{"formula": "alpha-V2Zn3O8", "case": "aluminum substituting for zinc (site 1 of 2), 1 in 6", "xc": "GGA-PBE", "a-axis lattice constant [Å]": 6.110, "cell parameter along the b axis [Å]": 11.56, "c-axis length [Å]": 8.341, "⟨dNN⟩ (dopant site, 6-fold coordination) [Å]": 1.951, "change in average atomic volume [%]": -2.289}
{"formula": "hexagonal MoTiS4", "sg": "#187", "case": "iron substituting for molybdenum, 1 in 4", "xc": "rev-vdW-DF2", "a-axis lattice constant [Å]": 3.240, "c-axis length [Å]": 11.98, "⟨dNN⟩ (dopant site, 6-fold coordination) [Å]": 2.321, "change in average atomic volume [%]": -1.037}
{"formula": "defect chalcopyrite Al2CdTe4", "sg": "#82", "case": "gold substituting for cadmium, 1 in 5", "xc": "GGA-PBE", "a-axis lattice constant [Å]": 6.280, "c-axis length [Å]": 11.82, "⟨dNN⟩ (dopant site, 4-fold coordination) [Å]": 2.770, "change in average atomic volume [%]": -0.761}
{"formula": "orthorhombic ReMoW2S8", "sg": "#25", "xc": "r²SCAN+rVV10", "a-axis lattice constant [Å]": 3.167, "cell parameter along the b axis [Å]": 12.42, "c-axis length [Å]": 5.510, "mass density [g/cm3]": 6.944, "average nearest-neighbour interatomic distance [Å]": 2.396, "average bond length from W to its 6 closest atoms [Å]": 2.409}
{"formula": "tetragonal CrTi3N4", "sg": "#123", "case": "phosphorus substituting for nitrogen (next to 1 Cr and 5 Ti), 1 in 16", "xc": "r2SCAN meta-GGA", "a-axis lattice constant [Å]": 3.035, "c-axis length [Å]": 8.500, "⟨dNN⟩ (dopant site, 6-fold coordination) [Å]": 2.282, "change in average atomic volume [%]": 4.049}
{"formula": "orthorhombic Pb3Se2Te", "sg": "#71", "xc": "r2SCAN meta-GGA", "a-axis lattice constant [Å]": 4.448, "cell parameter along the b axis [Å]": 6.321, "c-axis length [Å]": 13.36, "mass density [g/cm3]": 8.024, "average nearest-neighbour interatomic distance [Å]": 3.099, "shortest nearest-neighbor distance [Å]": 3.079}
{"formula": "trigonal CSi3", "sg": "#156", "xc": "r2SCAN meta-GGA", "a-axis lattice constant [Å]": 3.415, "c-axis length [Å]": 11.69, "mass density [g/cm3]": 2.709, "average nearest-neighbour interatomic distance [Å]": 2.024, "shortest nearest-neighbor distance [Å]": 1.905}
{"formula": "B2 RuSc", "sg": "#221", "experiment": "a = 3.203 Å (experimental lattice constant quoted from earlier work), density 7.4 g/cm³ (B2)", "xc": "GGA-PBEsol", "a-axis lattice constant [Å]": 3.169, "mass density [g/cm3]": 7.622, "average nearest-neighbour interatomic distance [Å]": 2.744, "average bond length from Sc to its 8 closest atoms [Å]": 2.744}
{"formula": "orthorhombic SnGe2SiO8", "sg": "#47", "xc": "GGA-PBE", "a-axis lattice constant [Å]": 2.945, "cell parameter along the b axis [Å]": 6.338, "c-axis length [Å]": 6.456}
{"formula": "rhombohedral Al5ScN6", "sg": "#146", "case": "sulfur substituting for nitrogen (site 4 of 4), 1 in 12", "xc": "GGA-PBE", "a-axis lattice constant [Å]": 5.661, "c-axis length [Å]": 15.37, "⟨dNN⟩ (dopant site, 4-fold coordination) [Å]": 2.367, "change in average atomic volume [%]": 5.303}
{"formula": "C", "case": "nitrogen at a substitutional site in a sheet, 1 in 54", "xc": "GGA-PBE", "a-axis lattice constant [Å]": 2.463, "thickness between the outermost atoms [Å]": 0.000, "⟨dNN⟩ (dopant site, 3-fold coordination) [Å]": 1.409, "relative change in area per atom [%]": -0.268}
{"formula": "wurtzite AlN", "sg": "#186", "experiment": "a = 3.111, c = 4.978 Å, density 3.26 g/cm³ (wurtzite, 300 K)", "xc": "GGA-PBE", "a-axis lattice constant [Å]": 3.130, "c-axis length [Å]": 5.018, "mass density [g/cm3]": 3.197, "average nearest-neighbour interatomic distance [Å]": 1.903, "average bond length from Al to its 4 closest atoms [Å]": 1.906}
{"formula": "spinel Ti2LiS4", "xc": "GGA-PBEsol", "a-axis lattice constant [Å]": 10.04}
{"formula": "rock-salt CsCl", "sg": "Fm-3m", "case": "Se substituting for Cl, 1 in 16", "xc": "GGA-PBE", "a-axis lattice constant [Å]": 7.101, "⟨dNN⟩ (dopant site, 6-fold coordination) [Å]": 3.636, "change in average atomic volume [%]": 1.082}
{"formula": "rhombohedral ZnK4As2", "sg": "#166", "experiment": "a = 5.753, c = 26.866 Å (293 K, diffraction)", "xc": "GGA-PBEsol", "a-axis lattice constant [Å]": 5.668, "c-axis length [Å]": 26.65}
{"formula": "orthorhombic Al4TaTi", "sg": "#38", "xc": "GGA-PBE", "a-axis lattice constant [Å]": 4.002, "cell parameter along the b axis [Å]": 3.928, "c-axis length [Å]": 12.26}